DFT results

| compound | space group | system | theory | remark | result | measured |
|---|---|---|---|---|---|---|
| Hf3SSe5 | Cm, no. 8 | 2D sheet, 1-layer | r²SCAN+D3(BJ) | - | electron affinity 4.9 eV | - |
| MoW2N3 | P1, no. 1 | - | PBE | - | density of states within about 0.4 eV of the Fermi level 0.545 states/eV per atom | - |
| NiSi | Pmmn | - | PBE | - | volume 12 Å³ per atom | NiSi (Pnma): volume = 12.15 Å³/atom (diffraction) |
| PdTe2 | - | (10-10) film, about 10 Å thick, with Se for the outermost Te | PBEsol | - | work function 5.3 eV | - |
| NaCl-type cesium iodide | - | - | PBEsol | - | volume 56 Å³ per atom | CsI (Pm-3m): volume = 47.62 Å³/atom (diffraction) |
| TaNbCN | Pmm2 | P substituting for N (next to 2 Nb and 4 Ta), 12.5% P | r²SCAN | - | density of states within about 0.4 eV of the Fermi level 0.319 states/eV per atom | - |
| GaNiS2Br2 | Pmm2, no. 25 | - | rVV10 | - | volume 22 Å³ per atom | - |
| IrPtCu2Al8 | P422 | - | rSCAN | doubtful: it includes the strain energy of another functional's geometry | formation energy -0.5 eV per atom | - |
| HfTaC2 | R-3m | Cl substituting for C, 25% Cl | WC | - | density of states within about 0.4 eV of the Fermi level 0.453 states/eV per atom | - |
| silver (Ag) | - | (001)-oriented film, around 8 angstroms thick, outermost silver swapped out for palladium | PBE | doubtful | density of states within about 0.2 eV of the Fermi level 0.534 states/eV per atom | - |
| Sn2Pb3Si3 | P3m1 | (11-20) surface, 4.4 Å film | PBEsol | doubtful: it includes the strain energy of another functional's geometry | surface energy 0.4 J/m² | - |
| Hg3SeTe2 | P3m1, no. 156 | - | rev-vdW-DF2 | - | calculated gap between filled and empty levels 0.000 eV | - |
| MgCuAl2 | Cmcm | (001) surface, 10.6 Å film | PBEsol | - | mean distance to the nearest neighbour 2.523 Å; distance between the film's outermost nuclei 9.784 Å; shortest distance between two atoms 2.456 Å | - |
| rock-salt zirconium carbide(001) slab | - | 9.4-Å-thick slab | RPBE | - | density of states within about 0.2 eV of the Fermi level 0.153 states/eV per atom | - |
| Heusler Ni2MnGe | Fm-3m, no. 225 | - | PBE | - | volume 12 Å³ per atom | - |
| wurtzite cadmium oxide | - | silver substituting for cadmium, 5.56% Ag-doped, under -1% (0001) epitaxial strain | PBEsol | - | lattice constant a 3.601 Å; lattice constant c 5.776 Å; mean distance from the doped site to its 4 nearest neighbours 2.207 Å; change in volume per atom -0.083 % | - |
| sodium hydrosulfide (NaHS) | P21/m, no. 11 | (001) surface plane, 11.6-Å-thick slab | HSE06 | - | calculated smallest direct gap 4.350 eV | - |
| NiAs-type NiBi | P63/mmc | (11-20) surface, 8.2 Å film | r²SCAN | - | surface energy 0.8 J/m² | - |
| MnBi | P63/mmc | (11-20) surface, 6.3 Å film | WC | - | work function 4.1 eV | - |
| Mg5Se2Te3(100) slab | C2/m, no. 12 | 9.2-Å-thick slab | PBEsol+D3 | doubtful: it includes the strain energy of another functional's geometry | surface energy 0.7 J/m² | - |
| Al2CuNi(110) slab | P4/mmm, no. 123 | 8.3-Å-thick slab | r²SCAN | - | calculated band gap 0.0 eV | - |
| HfZrI8 | P2 | - | PET-MAD-S 1.6+D3(BJ) (machine-learned potential) | - | formation energy -1.4 eV per atom | - |
| B1 strontium oxide | - | phosphorus substituting for oxygen, site fraction 1/16 | MACE-MPA-0 (machine-learned potential) | - | substitution energy 6.3 eV | - |
| LiAsSe2 | C2/m | neutral Li interstitial, 32-atom cell, from the pure elements | PBEsol | - | formation energy -1.0 eV | - |
| Ga4InN5 | I-4, no. 82 | neutral gallium self-interstitial, cell size N_atoms = 30 | SCAN | - | calculated widest gap near the Fermi level 0.641 eV; calculated gap between filled and empty levels 0.122 eV | Ga4InN5 (alloy, P63mc): band gap = 2.66 eV (film, 45 nm, band-edge photoluminescence peak) |
| Sr2KAsI2(11-20) slab | P-6m2, no. 187 | 6.7-Å-thick slab | PBEsol+D3(BJ) | - | electron affinity 1.8 eV | - |
| wurtzite aluminum arsenide | P63mc, no. 186 | neutral arsenic-site vacancy, cell size N_atoms = 72 | PBEsol | - | mean outward shift of the defect site's first shell of neighbours -0.291 Å; largest shift of a host atom 0.520 Å | - |
| NbTaK2O6 | Fm-3m, no. 225 | - | HSE06@PBE | - | calculated widest gap near the Fermi level 3.644 eV; calculated gap between filled and empty levels 3.644 eV | KTa0.5Nb0.5O3 (alloy): band gap = 3.6 eV |
| AuAg3 | P63/mmc | (0001) surface, 4.7 Å film | MACE-MPA-0 (machine-learned potential) | - | surface energy 0.7 J/m² | - |
| CsCl-type AlPt | - | - | WC | - | density of states within about 0.2 eV of the Fermi level 0.345 states/eV per atom | - |
| MoSiC2(11-20) slab | P3m1, no. 156 | 4.7-Å-thick slab | PBE | - | density of states within about 0.2 eV of the Fermi level 0.484 states/eV per atom | - |
| LaCsS2 | R-3m, no. 166 | neutral sulfur-site vacancy, biaxially strained by +2% in the (0001) plane (ordered-cell indices), supercell of 28 atoms | r²SCAN | doubtful: the moment doesn't fit the electron count, so bands are partly filled on this k-mesh | net spin moment of the cell 0.799 μB; largest spin moment on one atom 0.031 μB | - |